DFT results

## tetragonal ZrTaCN (P4/mmm)
optB88-vdW results
average DOS within approximately ±0.2 eV of the Fermi level: 0.337 states/eV per atom
avg. Fermi velocity v_F: 8.550 10⁵ m/s

## CdSeMoO6, freestanding sheet
DFT-r2SCAN results
electron affinity (EA): 5.11 eV

## rock-salt europium(II) oxide, +1% uniaxial strain parallel to [111]
PBE+U results
total magnetic moment per atom: 3.50 Bohr magnetons per atom
measured: unstrained EuO (NaCl type, Fm-3m): saturation moment per atom 3.47 μB

## Ti2Nb2CN3 (I4/mmm), +3.6% shear strain between [110] and [001]
DFT (LDA) results
mean nearest-neighbour (NN) spacing: 2.132 Å
minimum distance from Nb to its nearest neighbors: 2.144 Å
distance from Nb to its farthest first-shell neighbor: 2.152 Å

## CoTiAl (I4mm)
DFT-PBEsol results
mass per unit volume: 5.588 g/cm^3
mean nearest-neighbour (NN) spacing: 2.483 Å
cell length a: 2.816 Å
cell parameter along the c axis: 10.03 Å
mean Ti-site bond distance (CN = 14): 2.795 Å

## cubic perovskite cesium germanium triiodide
GLLB-SC results
calculated direct band gap: 0.942 eV
measured: CsGeI3 (R3m): band gap 1.74 eV (300 K, band-edge photoluminescence peak)

## tetragonal RuNi (P4/mmm)
DFT-r2SCAN results
cell length a: 2.577 Å
cell parameter along the c axis: 3.638 Å
mass per unit volume: 10.98 g/cm^3
mean nearest-neighbour (NN) spacing: 2.575 Å
minimum distance from Ni to its nearest neighbors: 2.575 Å
distance from Ni to its farthest first-shell neighbor: 2.577 Å

## tetragonal Ca2HfRuO6 (I4/m)
DFT-PBEsol results
average DOS within approximately ±0.2 eV of the Fermi level: 0.281 states/eV per atom
spin polarization around the Fermi energy: -97.34 %
max. atomic spin moment m_s: 1.385 μ_B

## Al5P3Sb2 (R3m)
DFT-PBE results
remark: doubtful: the gap is so narrow that the bands may be inverted
hole conductivity effective mass (directional harmonic mean): 0.278 m_e

## monoclinic Ag2In2SeS3 (C2)
PET-MAD-S 1.6 (machine-learned potential) results
wavenumber of the lowest-lying optical phonon at the Brillouin zone centre (negative if imaginary): 17.04 cm^-1

## tetragonal TaGeSi (I4mm)
DFT-PBEsol results
cell volume per atom: 15.1 Å^3/atom

## cubic calcium chloride (Fm-3m), [110]–[001] shear strain: +1.12%
revPBE results
strain-induced change in total energy: 0.044 meV/atom
tangential stress: 0.045 GPa

## brannerite-type zinc metavanadate, -3.6% uniaxial strain parallel to [010]
DFT-PBEsol results
hole conductivity effective mass (directional harmonic mean): 1.390 m_e
strain-induced change in total energy: 5.470 meV/atom
uniaxial tensile stress (negative in compression): -3.667 GPa

## tetragonal Cd2SSe (P-4m2), -3% (001) biaxial strain
vdW-DF-cx results
strain-induced change in total energy: 6.750 meV/atom
mean in-plane normal stress in the tension-positive convention: -1.345 GPa

## trigonal PbSi5C6 (P3m1)
PBE+D3 results
remark: doubtful: it includes the strain energy of another functional's geometry
ΔH_f: 0.05 eV atom⁻¹

## SnCd3Zn4O8 (Cm)
DFT-HSE06 results
calculated E_g: 1.39 eV

## Si2GeN4 (P1), +1% uniaxial strain along [010]
HSE06@PBE results
calculated direct band gap: 5.250 eV

## wurtzite gallium antimonide
DFT-PBEsol results
ΔH_f: -0.11 eV atom⁻¹
measured: GaSb (F-43m): formation enthalpy -41.9 kJ/mol

## orthorhombic K2BaSi4 (Ima2), +1.6% uniaxial strain parallel to [010]
DFT-PBE results
cell volume per atom: 31.0 Å^3/atom

## NbCoSi2 (P4/mmm)
DFT-r2SCAN results
average DOS within approximately ±0.2 eV of the Fermi level: 0.650 states/eV per atom
avg. Fermi velocity v_F: 2.807 10⁵ m/s

## rhombohedral RhPd (R-3m), +0.75% (0001) biaxial strain
PET-MAD-S 1.6 (machine-learned potential) results
strain-induced change in total energy: 2.038 meV/atom
mean in-plane normal stress in the tension-positive convention: 2.992 GPa

## trigonal InGaSeTe (P-3m1)
DFT (LDA) results
ΔH_f: -0.36 eV atom⁻¹

## tetragonal Hf4SnGeSi2O16 (P-4m2), biaxially strained by +1.5% in the (001) plane, cell otherwise fixed
DFT-PBE results
calculated direct band gap: 3.350 eV

## wurtzite aluminum arsenide (P6_3mc)
DFT-PBEsol results
remark: without LO-TO splitting
highest Γ-point phonon frequency: 357 cm^-1
measured: AlAs (zinc blende, F-43m): highest zone-centre phonon 363 cm⁻¹ (Raman)